First-principles data

vdW-DF-C09 predicts that IrPt3 (Pmmm) has an electronic DOS in a window of about ±0.2 eV centered on the Fermi energy of 1.553 states/eV per atom and a mean Fermi speed of 3.152 10⁵ m/s.
HSE03 predicts that Cd5S4Se (R3m) (remark: without LO-TO splitting) has a highest phonon wavenumber at q = 0 (without LO–TO splitting) of 293 cm-1.
r2SCAN+D3(BJ)-ATM gives CuAgGe2N2O2 (Pm) a directionally averaged hole effective mass (harmonic mean) of 1.109 m_e, a maximum zone-centre phonon frequency ω_max of the modelled cell of 896.8 cm-1 and an excess enthalpy over a mechanical mixture of Pmc21 CuGeNO and Pmc21 AgGeNO of -11.09 meV per atom.
HSE06 gives LiAgAsCl6 (C2) a formation energy from the elements of -0.82 eV/atom.
r2SCAN predicts that ScAl5N6 (P-4m2) (+1.6% biaxial strain in the (110) plane) has a lowest optical phonon frequency at Γ (imaginary shown as negative) of 121.3 cm-1, an average lattice thermal conductivity at 300 K of 102.5 W m⁻¹ K⁻¹, a 300 K lattice thermal conductivity (LTC) transverse to the c axis of 130.4 W m⁻¹ K⁻¹, a lattice thermal conductivity parallel to c (300 K) of 46.82 W m⁻¹ K⁻¹ and an isotropic average of the lattice thermal conductivity tensor at 300 K in the absence of isotopic disorder of 102.6 W m⁻¹ K⁻¹.
Stillinger-Weber (force field) predicts that Hg2SeTe (P3m1) (ε_[1-100] = +0.75%, uniaxial) (remark: without LO-TO splitting) has a highest phonon wavenumber at q = 0 (without LO–TO splitting) of 207 cm-1.
PBEsol predicts that kesterite-type CZGS (-1.5% isotropic strain within the (110) plane) has a lowest optical phonon frequency at Γ (imaginary shown as negative) of 76.40 cm-1.
r2SCAN+SOC predicts that Sn2GeSi (P3m1) has an electronic DOS in a window of about ±0.2 eV centered on the Fermi energy of 0.141 states/eV per atom.
vdW-DF3-opt1 predicts that wolframite indium tantalate (-1% isotropic strain within the (001) plane) has a V/N of 12.0 Å³/atom. When unstrained InTaO4 (P2/c) is measured, the volume is 11.98 Å³/atom (diffraction).
r2SCAN+D3(BJ) predicts that Ga2S5 (C2/m) has a formation energy from the elements of -0.52 eV/atom.
HSE06 predicts that B2 MnPd (Pm-3m) (+1.2% isotropic strain within the (001) plane) (remark: not the ground state) has a V/N of 15.5 Å³/atom. In the lab, unstrained MnPd (Pm-3m) shows a volume of 15.63 Å³/atom (diffraction).
rVV10 gives HfTa2S4Se2 (P-3m1) a compression modulus of 43 GPa.